According to r²SCAN, wurtzite AlN (P6<sub>3</sub>mc) (+1% biaxial strain in the (0001) plane) has an atomic volume of 10.6 Å^3/atom. As measured, unstrained AlN (P63mc) has a volume of 10.43 Å³/atom (diffraction).